Q: What does DFT-r2SCAN give for Sc₅AsSe₅ in C2/m?
A: The calculated band gap is 0.00 eV.

Q: What does DFT-HSE06 give for ZnInGaTe₂S₂ in C2?
A: The calculated band gap is 1.81 eV.

Q: What does DFT-r2SCAN give for La₄In in I4/m?
A: The calculated band gap is 0.00 eV.

Task: estimate the DFT-r2SCAN result for Ag2CuIn in I-4m2.
Answer: calculated band gap 0.00 eV

When Ba2DySbO6 (Fm-3m) is measured, the band gap is 4.52 eV (UV-Vis reflectance).
Task: estimate the GW (G₀W₀@r2SCAN) result for double perovskite Ba₂DySbO₆ (remark: 4f levels left out).
Answer: calculated band gap 6.29 eV

Task: estimate the DFT-HSE06 result for K3NdTb2Te6 in C2/m (remark: 4f levels left out).
Answer: calculated band gap 1.88 eV

Q: What does DFT-HSE06 give for CsAgP₂O₆ in P2₁/c?
A: The calculated band gap is 4.77 eV.

Task: estimate the DFT-HSE06 result for Zn2Sn2AsP3 in C2.
Answer: calculated band gap 1.40 eV